First-principles data

Formula  Space group  Case  expt.  Functional  Remark  Result
GeBi2Te4  -  ultrathin sheet  -  HSE06@PBE  -  calculated minimum direct band gap 0.998 eV
SnTiBa2O6  Pmm2, orthorhombic  -0.8% strain applied along the [001] axis  -  DFT (r2SCAN)  -  E_strained − E_unstrained 0.574 meV atom⁻¹; stress along the uniaxial loading direction (positive for tension) -1.442 GPa
CuO  P42/mmc, tetragonal  [110], [001] shear strain component = +1.5%  unstrained CuO (monoclinic tenorite, C2/c): highest zone-centre phonon 633.5 cm⁻¹ (powder, in situ Raman)  MACE-MPA-0 (machine-learned potential)  without LO-TO splitting  maximum zone-center phonon frequency (no LO-TO splitting) 459 cm-1
Al2NP  P3m1, trigonal  under 5 GPa  -  DFT-PBE  -  volume per atom 14.7 Å³ per atom
Mo3NbSe8  Pmm2, orthorhombic  -  -  PBE+D3(BJ)  -  volume per atom 20.0 Å³ per atom
Ta3CB2  Amm2, orthorhombic  -  -  r2SCAN+SOC  -  DOS near E_F (about ±0.4 eV) 0.356 states/eV per atom
CuAl  P4/mmm, tetragonal  biaxial ε_∥ = +2.25%, (001) plane  unstrained CuAl (C2/m): volume 14.03 Å³/atom (diffraction)  DFT-PBEsol  -  volume per atom 13.2 Å³ per atom
V2O5  I4/mmm  at 4 GPa  -  PBE+D2  -  DOS near E_F (about ±0.2 eV) 0.283 states/eV per atom
In2TeSe  R3m, rhombohedral  -  -  r2SCAN+rVV10  -  hole eff. mass (directional harmonic avg.) 0.155 m_e
double perovskite InAgCs2F6  -  -  -  DFT (r2SCAN)  -  electron effective mass 0.45 m_e
SnFe4Ti2C  P4/mmm, tetragonal  -  -  DFT-PBEsol  -  calculated E_g 0.00 eV
Au3RbPI  P3m1, trigonal  -  -  DFT-PBEsol  doubtful  minimum first-shell distance around I 2.812 Å; distance from I to its farthest first-shell neighbor 2.812 Å
c-HfO2  -  -  HfO2 (amorphous): band gap 5.7 eV (electron energy loss spectroscopy)  SCAN  -  calculated E_g 4.34 eV
Ga3As2P  P3m1  -  -  DFT (LDA)  -  formation energy -0.34 eV per atom
ZrN  P63/mmc, hexagonal  -  -  WC  doubtful  DOS near E_F (about ±0.2 eV) 0.409 states/eV per atom; average Fermi velocity 6.331 10⁵ m/s
GeTiO4  P-3m1, trigonal  -  -  PBEsol0  -  calculated minimum direct band gap 5.607 eV